Compound, Symmetry, Case, experiment, Theory, Remark, Result
cubic Ga2IrLi, Fm-3m, at a pressure of 6 GPa, "Ga2IrLi (Fm-3m) at ambient pressure: a = 6.032 Å (295 K, powder X-ray diffraction)", PBEsol, -, unit-cell parameter a 5.939 angstrom; ρ_calc 10.74 g/cm3; mean NN distance 2.572 angstrom; minimum first-shell distance around Ga 2.572 angstrom; longest Ga–neighbour distance in the first coordination sphere 2.572 angstrom; relative volume variation -3.804 %
rhombohedral B6MoTi2, R-3m, -, -, PBE, -, E_f -0.8 eV per atom
2H-aluminum monophosphide, -, -, -, LDA, -, hole effective mass (harmonic mean over directions) 0.447 m₀
cubic caesium hexachloroplumbate(IV), Fm-3m, under biaxial strain of -1.2% in the (001) plane, -, PBEsol, -, calculated lowest direct bandgap 1.243 eV
beta-tin elemental silicon, I4_1/amd, -, Si (Fd-3m): volume 20.02 Å³/atom (diffraction), PET-OMAD-S (machine-learned potential), -, V/N 15 Å^3/atom
NbRu2Ir, P4/mmm, -, -, PBEsol, -, compression modulus 314 GPa
rhombohedral IO3Rb, R3m, -, IO3Rb (Pm-3m): volume 18.47 Å³/atom (diffraction), PBEsol, -, V/N 18 Å^3/atom
wurtzite MgSe, P63mc, +1% biaxial strain in the (0001) plane, -, PBE, -, conduction-band effective mass 0.20 m₀
wurtzite gallium mononitride, P6_3mc, under biaxial strain of +0.75% in the (0001) plane, "unstrained GaN (2H, P63mc): band gap 3.39 eV (direct)", HSE06@PBE, -, calculated lowest direct bandgap 3.120 eV
cubic indium(II) telluride, Fm-3m, at a pressure of 6 GPa, InTe (Fm-3m) at ambient pressure: a = 6.16 Å (diffraction); InTe (I4/mcm) at ambient pressure: density 6.29 g/cm³ (298 K), PBEsol, -, unit-cell parameter a 5.966 angstrom; ρ_calc 7.582 g/cm3; mean NN distance 2.983 angstrom; minimum first-shell distance around In 2.983 angstrom; longest In–neighbour distance in the first coordination sphere 2.983 angstrom; relative volume variation -9.122 %
3R-CuO2Rh, -, -, -, PBEsol, -, conduction-band effective mass 0.53 m₀
AgCuSn2, P-3m1, -, -, r2SCAN, -, Debye temperature ΘD from the average sound velocity 230.8 K
ZnCd3Se4, Cm, -, -, PBEsol, doubtful, "mean electronic dielectric constant ε∞ 8.047; n_avg (long-wavelength limit, mean over directions) 2.837"
ScPd2Ga, Fm-3m, -, -, LDA (VWN), -, "near-Fermi-level density of states (DOS, window half-width ≈ 0.2 eV) 0.487 states/eV per atom; average Fermi velocity 6.207 10⁵ m/s"
rhombohedral C2NbTaV, R3m, -, -, PBEsol, -, "near-Fermi-level density of states (DOS, window half-width ≈ 0.2 eV) 0.391 states/eV per atom; orientationally averaged unscreened plasma frequency 4.832 eV; basal-plane Drude plasma energy ħω_p 4.632 eV; bare c-axis plasma frequency ωp,c 5.208 eV; directionally averaged resistivity–mean free path product 12.27 10⁻¹⁶ Ω m²; basal-plane ρλ 13.10 10⁻¹⁶ Ω m²"
rhombohedral CHf2O, R-3m, -, -, optB88-vdW, -, V/N 12 Å^3/atom